Q: What does SevenNet-l3i5 (machine-learned potential) give for Pd6Mg4SbAs (C2/m)?
A: The elastic Debye temperature is 187.5 K.

Q: What does r²SCAN give for Co2RhTi (I4/mmm) (external pressure of 4.5 GPa)?
A: The lowest optical phonon at the zone centre (negative if imaginary) is 152.7 cm⁻¹.

Task: estimate the SCAN+rVV10 result for Ga2In (I4_1/amd).
Answer: computed band gap 0.00 eV

Task: estimate the r²SCAN result for AlCrF6 (R-3).
Answer: net moment 0.38 μB per atom

Q: What does DD-RSH-CAM give for CuKCl2 (I-42d) (under biaxial strain of -0.75% in the (001) plane)?
A: The computed band gap is 5.34 eV.

Task: estimate the LDA result for TaSiC2 (R3m).
Answer: computed band gap 0.00 eV

Q: What does PBEsol give for Zn5MgO6 (P31m)?
A: The elastic Debye temperature is 411.6 K.

Q: What does r2SCAN+D3(BJ)-ATM give for Rh4As4SO3 (Cm)?
A: The volume is 14.5 Å³ per atom.

Q: What does PBEsol give for Pb3SnTe4 (Pm-3m)?
A: The volume is 32.8 Å³ per atom.

Task: estimate the PBEsol result for Pd5Ta (Cmmm) (under biaxial strain of +1.6% in the (010) plane) (remark: without LO-TO splitting).
Answer: top optical phonon 213 cm⁻¹

Task: estimate the PET-MAD-S 1.6 (machine-learned potential) result for LiNaSe (P4_2/mmc).
Answer: volume 22.3 Å³ per atom

Q: What does PBEsol give for SnSi4C5 (P3m1)?
A: The energy of formation is 0.04 eV per atom.

Task: estimate the r²SCAN result for CGe5 (P3m1).
Answer: energy of formation 0.43 eV per atom

Task: estimate the HSE06 result for CoSb2-type iridium dinitride (-2.4% uniaxial deformation along [010]).
Answer: volume 8.8 Å³ per atom

Q: What does AM05 give for InAu2PdCo (P3m1) (remark: not the ground state)?
A: The density of states within about 0.2 eV of the Fermi level is 1.314 states/eV per atom, the spin polarisation near the Fermi level is -72.73 % and the largest spin moment on one atom is 1.855 μB.

Task: estimate the PBEsol result for Ba2Zn2SiSn (P-6m2).
Answer: lowest optical phonon at the zone centre (negative if imaginary) 61.67 cm⁻¹

Task: estimate the vdW-DF3-opt1 result for Hg2SbI2 (P-1).
Answer: volume 34.8 Å³ per atom

Task: estimate the WC result for Ga2AlN3 (P3m1) (at 20 GPa).
Answer: computed band gap 2.80 eV
In the lab, Ga2AlN3 (alloy, P63mc) shows a band gap of 4.09 eV (film, photoluminescence peak).

Q: What does rMS-RPBEl give for InCu2Au2 (C2/m)?
A: The density of states within about 0.2 eV of the Fermi level is 0.291 states/eV per atom.

Task: estimate the LDA result for Na2SnCl4F2 (C2/m) (remark: doubtful: it includes the strain energy of another functional's geometry).
Answer: energy of formation -1.92 eV per atom

Task: estimate the HSEsol+SOC result for NaGeSb (P63mc) (-1% biaxial strain in the (0001) plane).
Answer: volume 26.9 Å³ per atom

Q: What does HSE06 give for Zn2HgCdO4 (R3m)?
A: The volume is 14.2 Å³ per atom.

Task: estimate the optB88-vdW result for Bi2O3 (Fdd2).
Answer: volume 24.1 Å³ per atom
Experimentally, Bi2O3 (P-421c) has a volume of 16.91 Å³/atom (diffraction).

Task: estimate the r²SCAN result for InCu4La (F-43m) (under biaxial strain of +1% in the (001) plane).
Answer: lowest optical phonon at the zone centre (negative if imaginary) 98.22 cm⁻¹

Q: What does PBEsol+DMFT give for CrHfSi2C4 (P3m1) (at the lattice parameters of HfTaSi2C4)?
A: The largest lasting moment of a d shell in the paramagnet is 1.788 μB and the largest instantaneous moment of a d shell is 2.445 μB.

Q: What does DD-RSH-CAM give for Al3ScN4 (P3m1)?
A: The computed smallest direct gap is 5.045 eV.

Q: What does PBEsol give for PbMgSi2Sb4 (I-4)?
A: The energy of formation is 0.14 eV per atom.

Task: estimate the SOGGA result for TiZrBe4 (Immm).
Answer: volume 12.2 Å³ per atom

Q: What does TM give for Co3Ru3TiTa (P4mm)?
A: The density of states within about 0.2 eV of the Fermi level is 1.159 states/eV per atom.

Q: What does PBEsol give for SnHg2GeAs4 (I-4)?
A: The energy of formation is 0.02 eV per atom.

Q: What does r²SCAN give for Fe3Ge (Pm-3m)?
A: The lowest optical phonon at the zone centre (negative if imaginary) is 194.6 cm⁻¹.

Task: estimate the r2SCANh result for CuSc3As2Te2 (P-4m2).
Answer: computed band gap 1.21 eV